{"compound": "defect chalcopyrite Ga2MnSe4", "system": "(001) biaxial strain, ε = -1.2%", "method": "B3LYP", "max. atomic spin moment ms [Bohr magnetons]": 4.510, "strain energy Es [meV atom⁻¹]": 1.117, "average of the two in-plane principal stresses (tension taken as positive) [GPa]": -0.562, "observed": "unstrained Ga2MnSe4 (I-4): ordered moment = 4.8 μB (for Mn, neutron powder diffraction at 4.2 and 3 K)"}
{"compound": "monoclinic BrFNi", "space_group": "P21/m", "method": "BEEF-vdW", "max. atomic spin moment ms [Bohr magnetons]": 1.527}
{"compound": "CaVZnF6", "space_group": "P312", "system": "+1.2% biaxial strain in the (0001) plane", "method": "LDA+U", "max. atomic spin moment ms [Bohr magnetons]": 2.637}
{"compound": "orthorhombic CrO4Sn", "space_group": "Cmmm", "method": "LDA", "max. atomic spin moment ms [Bohr magnetons]": 2.203}
{"compound": "orthorhombic GdO3Sc", "system": "uniaxial [001] strain of -3%", "method": "HSE06", "max. atomic spin moment ms [Bohr magnetons]": 6.925, "strain energy Es [meV atom⁻¹]": 8.018, "longitudinal stress in uniaxial tension (+) or compression (−) [GPa]": -6.643}
{"compound": "tetragonal Ag2CuNb", "space_group": "P4/mmm", "system": "constrained to the NbRu2Cu lattice", "method": "SOGGA", "max. atomic spin moment ms [Bohr magnetons]": 0.000}
{"compound": "tetragonal F2Fe2OSe2Sr2", "space_group": "I4/mmm", "system": "4 GPa", "method": "r2SCAN", "max. atomic spin moment ms [Bohr magnetons]": 3.417}
{"compound": "layered CrLiO2", "space_group": "R-3m", "method": "HSE06", "max. atomic spin moment ms [Bohr magnetons]": 2.613, "observed": "ordered moment = 2.68 μB (for Cr, neutron diffraction)"}
{"compound": "hexagonal Gd2O3", "system": "(10-10) biaxial strain, ε = -2.4%", "method": "HISS", "max. atomic spin moment ms [Bohr magnetons]": 6.917, "strain energy Es [meV atom⁻¹]": 7.805, "average of the two in-plane principal stresses (tension taken as positive) [GPa]": -3.747}
{"compound": "monoclinic Cr3Ge4VZr4", "space_group": "C2/m", "method": "PBEsol", "remark": "doubtful: two programs disagree under PBEsol", "max. atomic spin moment ms [Bohr magnetons]": 1.062}
{"compound": "trigonal F6NiPb2", "space_group": "P-3", "system": "constrained to the Sn2NiF6 lattice", "method": "SCAN0", "max. atomic spin moment ms [Bohr magnetons]": 1.829}
{"compound": "rhombohedral MgMn2O7Zn4", "space_group": "R3m", "method": "HSE03", "remark": "not the ground state", "max. atomic spin moment ms [Bohr magnetons]": 4.235}
{"compound": "CrSbF6", "space_group": "R-3", "system": "on the lattice of MoSbF6", "method": "PBEsol+SOC", "max. atomic spin moment ms [Bohr magnetons]": 2.809, "maximum absolute local orbital moment [Bohr magnetons]": 0.045}
{"compound": "monoclinic IMnO2Sb", "space_group": "P21/m", "system": "constrained to the CdSbO2I lattice", "method": "PBEsol", "max. atomic spin moment ms [Bohr magnetons]": 4.274}
{"compound": "tetragonal ErLuO8V2", "space_group": "I-4", "method": "PBEsol", "max. atomic spin moment ms [Bohr magnetons]": 2.884}
{"compound": "rhombohedral CrInO2", "space_group": "R-3m", "system": "+1.5% (11-20) biaxial strain, out-of-plane dimension fixed", "method": "HSE06", "max. atomic spin moment ms [Bohr magnetons]": 2.651, "strain energy Es [meV atom⁻¹]": 7.279, "average of the two in-plane principal stresses (tension taken as positive) [GPa]": 5.903}